DFT-LDA predicts that TaNbVN3 (P3m1) has a mean atomic volume of 9.8 Å^3/atom.

When TaSi2 (P6422) is measured, the volume is 14.47 Å³/atom (diffraction). GGA-PBEsol predicts that TaSi2 (P6/mmm) has a mean atomic volume of 14.5 Å^3/atom.

As measured, unstrained VC (Fm-3m) has a volume of 9.14 Å³/atom (diffraction). WC gives WC-type vanadium carbide (-2% biaxial strain in the (0001) plane) a mean atomic volume of 8.9 Å^3/atom.

In the lab, W (Im-3m) shows a volume of 15.85 Å³/atom (298 K, diffraction). SCAN gives W (Im-3m) a mean atomic volume of 15.6 Å^3/atom.